DFT results

Within PET-OMat-S (machine-learned potential), RhCo6Pt (P-6m2) is found to have a min. optical phonon freq. at Γ (imag. as negative) of 93.66 cm⁻¹. Zr5Al2C3 (R-3m) was studied in DFT (PBEsol), where its ΔHf equals -0.77 eV atom⁻¹. Within BEEF-vdW, Ba3GeS4 (P4/mmm) is found to have an average electron effective mass of 0.30 m_e. Within DFT (PBEsol), AgCuS (Cmcm) ((001) plane strained biaxially by -3%) is found to have a strain energy Es of 18.68 meV atom⁻¹ and a mean biaxial stress (tension positive) of -5.870 GPa. Zn2V3MnO8 (R-3m) ((0001) plane strained biaxially by +1.5%) was studied in r2SCAN meta-GGA, where its total magnetic moment per atom equals 0.71 μB per atom. Within DFT (PBEsol), L12-ordered CrPt3 ((110) in-plane biaxial strain of +3%, no out-of-plane cell relaxation) is found to have an orbital moment of the most magnetic element of 0.174 μB and a mean biaxial stress (tension positive) of 15.19 GPa. MoNi3 (Pmmm) was studied in PET-OMat-S (machine-learned potential), where its min. optical phonon freq. at Γ (imag. as negative) equals 108.4 cm⁻¹. Within DFT (PBEsol), MoSe3 (P6322) is found to have a DOS within ~0.2 eV of EF of 0.785 states/eV per atom. Within r²SCAN+SOC, gamma-tungsten oxide (W18O49) ((001) plane strained biaxially by -0.75%) is found to have a V/N of 13.0 Å^3/atom. In experiments on unstrained W18O49 (P2/m), the volume is 13.13 Å³/atom (diffraction). Within optB86b-vdW, Nb2SiC (P63/mmc) (with the lattice vectors of Nb2AlC) is found to have a DOS within ~0.2 eV of EF of 0.561 states/eV per atom. Tm2PdPtSb2 (P-4m2) was studied in HISS, where its largest atomic spin magnetic moment equals 2.008 μB. Within DFT (PBEsol), Ag2CdGeSe2Te2 (P1) is found to have a ΔHf of -0.11 eV atom⁻¹.